Calculated properties

[PBE+D4+U] AuBiO2 [P4mm]: volume per atom = 15 Å³/atom
[GGA-PBEsol] Cd3 Mg1 O8 Sn2 [Pm], biaxially strained by +2% in the (100) plane, cell otherwise fixed (remark: doubtful): hole effective mass (harmonic mean over directions) = 3.734 m0, energy relative to the unstrained structure = 8.836 meV/atom
[r2SCAN+rVV10] Co1 Ir1 Ru2 Si8 [R3m]: N(E) within ~0.4 eV of EF = 0.392 states/eV per atom
[GGA-PBE] Al3 La2 O9 Sc1 [Cmmm], under 3 GPa pressure: theoretical min. direct gap = 2.571 eV
[GGA-PBE] In2 P1 Sb1 [P4̄m2] (remark: doubtful): GH = 22.16 GPa, aggregate Young's modulus Y (VRH) = 57.26 GPa, C11 = 77.18 GPa, C12 = 25.50 GPa, C13 = 34.84 GPa, C33 = 68.33 GPa
[r²SCAN] CrAu7 [Fm-3m]: total magnetic moment per atom = 0.6 μB per atom
[B3PW91] Al1 B3 Sb4 [P4̄3m], +4.5% [001]/[110] shear strain (remark: doubtful: it includes the strain energy of another functional's geometry): energy relative to the unstrained structure = 10.02 meV/atom
[r2SCAN+rVV10] YbMnO2 [R-3m] (remark: not the ground state; 4f moments left out): total magnetic moment per atom = 1.2 μB per atom
[GGA-PBE] Cs1 P2 S6 Tl1 [Imm2] (remark: doubtful: it includes the strain energy of another functional's geometry): formation energy per atom = -0.5 eV atom⁻¹
[r²SCAN] FePt2Ni [P4/mmm], +2% biaxial strain in the (110) plane: N(E) within ~0.2 eV of EF = 0.571 states/eV per atom, spin polarization around the Fermi energy = -48.58 %, maximum spin magnetic moment on a single atom = 3.479 μB
[CHGNet 0.3.0 (machine-learned potential)] Be12 Pt1 [I4/mmm], +1.5% [001] uniaxial strain: volume per atom = 8 Å³/atom
[MACE-MPA-0 (machine-learned potential)] GaAlNAs [Pmc21] (remark: doubtful: it relaxed to a cell whose proportions differ from the given one's by over 8%): formation energy per atom = -0.5 eV atom⁻¹
[GGA-PBEsol] sodium niobium oxide (NaNbO₃) [Amm2]: volume per atom = 12 Å³/atom; vs observed: NaNbO3 (Pbcm): volume = 11.92 Å³/atom (diffraction)
[GGA-PBE] Cr1 Hf4 N5 [I4/m], biaxially strained by -3% in the (001) plane, cell otherwise fixed: total magnetic moment per atom = 0.2 μB per atom
[LAK] β-germanium(IV) nitride [P6₃/m]: theoretical min. direct gap = 2.859 eV
[GLLB-SC] hafnium dioxide (HfO₂) [Pca2₁]: theoretical min. direct gap = 7.780 eV; vs observed: HfO2 (monoclinic, P21/c): smallest direct gap = 5.61 eV (powder, 300 K, diffuse reflectance)
[PET-MAD-S 1.6 (machine-learned potential)] Nb1 Si2 Ti1 [Pmmm]: incompressibility = 140 GPa
[LDA] Li2TaNbO6 [R3]: theoretical E_gap = 3.5 eV
[WC] O4 Ta1 W1 [Cmmm]: theoretical E_gap = 0.0 eV
[WC] Cl6 Cs1 Rb1 S1 [P4₂/mmc]: ΔE relative to the F4̄3m configuration = -0.565 meV/atom
[PBE+U] nickel monoxide (NiO) [Fm3̄m] (remark: not the ground state): νH = 0.272, longitudinal wave velocity of the polycrystalline aggregate = 6.950 km/s, transverse sound velocity vt of the polycrystalline aggregate = 3.889 km/s, Debye temperature ΘD from the average sound velocity = 606.6 K; vs observed: Poisson's ratio = 0.28 (single crystal, 298 K), longitudinal speed of sound = 6.58 km/s (298 K), transverse speed of sound = 3.68 km/s (293 K), Debye temperature = 595 K (single crystal, calorimetric, low-temperature specific heat)
[GFN1-xTB (tight binding)] Mo2 S3 Se1 [P3m1], +0.5% [112̄0] uniaxial strain (remark: doubtful: it relaxed to a cell whose proportions differ from the given one's by over 8%): energy relative to the unstrained structure = 0.199 meV/atom, uniaxial normal stress (compression negative) = 0.663 GPa
[GGA-PBE] Fe2 Ni5 [C2/m] (remark: doubtful: it includes the strain energy of another functional's geometry): formation energy per atom = 0.0 eV atom⁻¹
[GGA-PBEsol] Ba2 O6 Pb1 Sn1 [P4/mmm], under 2.5 GPa pressure: volume per atom = 15 Å³/atom
[r²SCAN] Ta₃AlC₂ MAX phase, +3.6% (0001) biaxial strain: N(E) within ~0.4 eV of EF = 0.289 states/eV per atom, energy relative to the unstrained structure = 46.28 meV/atom, mean in-plane stress σ∥ (positive = tensile) = 13.70 GPa
[PW91] double perovskite Ca₂TiSiO₆: formation energy per atom = -3.1 eV atom⁻¹
[GGA-PBEsol] Hg2 Se1 Te1 [R3m], +1% (101̄0) biaxial strain: energy relative to the unstrained structure = 1.128 meV/atom, mean in-plane stress σ∥ (positive = tensile) = 0.582 GPa
[HSE06@PBE] O6 Pb1 Sn2 Sr1 [Fm3̄m]: theoretical min. direct gap = 3.172 eV
[GGA-PBEsol] Au2 In3 Pd1 Sn6 [Cm], biaxially strained by +1.5% in the (100) plane, cell otherwise fixed: N(E) within ~0.4 eV of EF = 0.438 states/eV per atom, energy relative to the unstrained structure = 4.385 meV/atom, mean in-plane stress σ∥ (positive = tensile) = 1.820 GPa
[GGA-PBE] Pu2C3-type lutetium sesquicarbide (remark: doubtful: it includes the strain energy of another functional's geometry): formation energy per atom = -0.3 eV atom⁻¹
[GGA-PBEsol] tetragonal perovskite potassium chromium trifluoride: lattice parameter a = 5.829 angstrom, c-axis length = 8.242 angstrom, mass per unit volume = 3.512 g cm⁻³, average nearest-neighbor distance = 2.227 angstrom; vs observed: a = 6.051, c = 8.025 Å (tetragonal perovskite, 258 K, powder XRD)
[PBEsol+D3(BJ)] CsPbCl2Br [P4/mmm], -2.4% biaxial strain in the (100) plane: energy relative to the unstrained structure = 10.03 meV/atom, mean in-plane stress σ∥ (positive = tensile) = -1.915 GPa